Calculations on MnRh3B2C2 (P-6m2, #187) (+1.2% uniaxial strain along [0001]) with DFT (r2SCAN) yield a density of states within about 0.2 eV of the Fermi level of 0.269 states/eV per atom. With rSCAN, we obtain for an ultrathin sheet of CrPS4 (chromium thiophosphate) an electron affinity of 4.89 eV. With PET-MAD-S 1.6+D3(BJ) (machine-learned potential), we obtain for In2AlP2As (Cm, #8) (+1% uniaxial strain along [010]) a volume of 24.4 Å³ per atom. As measured, GeS (Pnma) has a smallest direct gap of 1.7 eV (single crystal, 20 K, photoreflectance). Calculations on alpha-germanium monosulfide with optB88-vdW yield a calculated smallest direct gap of 1.395 eV. With SevenNet-l3i5 (machine-learned potential), we obtain for HfCoSi (F-43m, #216) a lowest optical phonon at the zone centre (negative if imaginary) of 200.3 cm⁻¹. With MACE-MPA-0 (machine-learned potential), we obtain for SrReSbBi (I4/mmm, #139) (remark: doubtful: it relaxed to a cell whose proportions differ from the given one's by over 8%; without LO-TO splitting) a top optical phonon of 143 cm⁻¹. With DFT (r2SCAN), we obtain for MgCdGeSiO6 (R3, #146) (-1.5% biaxial strain in the (0001) plane) an energy relative to the unstrained cell of 7.415 meV/atom and a mean in-plane stress, positive in tension of -7.606 GPa. With MACE-MPA-0 (machine-learned potential), we obtain for Sc2ZrO5 (Cmc21, #36) a shear modulus (Hill average) of 63.96 GPa, a Young's modulus (Hill average) of 168.2 GPa, a Poisson's ratio (Hill average) of 0.315, a longitudinal speed of sound in a polycrystal of 7.811 km/s, a transverse speed of sound in a polycrystal of 4.059 km/s and an elastic Debye temperature of 561.6 K. Calculations on SrMn2As2 (P-3m1, #164) with DFT-PBEsol (remark: not the ground state) yield a density of 5.876 g/cm³, a mean distance to the nearest neighbour of 2.506 Å, a lattice constant a of 3.948 Å, a lattice constant c of 7.271 Å and a mean distance from the As site to its 4 nearest neighbours of 2.397 Å. Calculations on PbGePAs (R3m, #160) with MACE-MPA-0+D3(BJ) (machine-learned potential) yield a lowest optical phonon at the zone centre (negative if imaginary) of 12.55 cm⁻¹. Calculations on Bi2FeAlO6 (R3) with PET-OMat-S (machine-learned potential) (remark: not the ground state; without LO-TO splitting) yield a top optical phonon of 665 cm⁻¹. Calculations on normal spinel Zn2SnO4 (Fd-3m) with DFT-PBE (remark: doubtful) yield a hole mass (harmonic mean over directions) of 1.641 m_e. With MACE-MPA-0+D3(BJ) (machine-learned potential), we obtain for Al3P2As (Cc, #9) a lowest optical phonon at the zone centre (negative if imaginary) of 91.93 cm⁻¹. Calculations on Mg2TiO4 (magnesium orthotitanate) (P-3m1, #164) (on the lattice of Mg2SiO4) with MACE-MPA-0 (machine-learned potential) yield a lowest optical phonon at the zone centre (negative if imaginary) of 90.80 cm⁻¹. Calculations on KLi2BN2 (I4/mmm, #139) (+1% biaxial strain in the (110) plane) with HSE06@PBE yield a calculated smallest direct gap of 5.241 eV. Calculations on NbTi3Si3Ge (Pm, #6) with DFT-PBEsol yield a shortest distance from Ti to its first shell of neighbours of 2.520 Å and a longest distance from Ti to its first shell of neighbours of 3.035 Å. Calculations on HfZrN2 (Pmma, #51) (-3.6% biaxial strain in the (010) plane, other dimensions held) with DFT (r2SCAN) yield a density of states within about 0.2 eV of the Fermi level of 0.220 states/eV per atom, an energy relative to the unstrained cell of 71.42 meV/atom and a mean in-plane stress, positive in tension of -28.88 GPa. Experimentally, KF (Fm-3m) has a Poisson's ratio of 0.28, a longitudinal speed of sound of 4.651 km/s (rock salt, 298 K, Hill average of single-crystal constants, ultrasonic pulse), a transverse speed of sound of 2.571 km/s (rock salt, 295 K, Hill average of single-crystal constants, ultrasonic pulse) and a Debye temperature of 336 K (cubic). With PBE+D4, we obtain for KF (Fm-3m) a Poisson's ratio (Hill average) of 0.265, a longitudinal speed of sound in a polycrystal of 4.679 km/s, a transverse speed of sound in a polycrystal of 2.646 km/s and an elastic Debye temperature of 325.3 K. Calculations on Li4Cd2SiGeO8 (Pm, #6) with DFT-PBEsol yield a lattice constant a of 5.102 Å, a lattice constant b of 6.534 Å, a lattice constant c of 5.420 Å, a density of 4.423 g/cm³, a mean distance to the nearest neighbour of 1.824 Å and a β of the conventional cell of 90.18 °. Experiment gives AlN (F-43m) a smallest direct gap of 5.93 eV (film, spectroscopic ellipsometry). Calculations on AlN (aluminum nitride) (F-43m, #216) with DFT-PBE yield a calculated smallest direct gap of 3.997 eV. Calculations on HfSiC2 (P-4m2, #115) with DFT-PBEsol yield a density of 7.402 g/cm³, a mean distance to the nearest neighbour of 1.990 Å, a lattice constant a of 3.285 Å, a lattice constant c of 4.793 Å and a mean distance from the Hf site to its 4 nearest neighbours of 2.133 Å. Calculations on TaNbCN (P3m1, #156) (+2.4% uniaxial strain along [0001]) with DFT (r2SCAN) yield a volume of 11.3 Å³ per atom. With PET-OMAD-S (machine-learned potential), we obtain for Y2GaAlN4 (P2/m, #10) (remark: without LO-TO splitting) a top optical phonon of 605 cm⁻¹. Calculations on BePbAs2 (R3m, #160) (-3.6% uniaxial strain along [11-20]) with WC yield a density of states within about 0.2 eV of the Fermi level of 0.150 states/eV per atom and a mean Fermi velocity of 5.907 10⁵ m/s.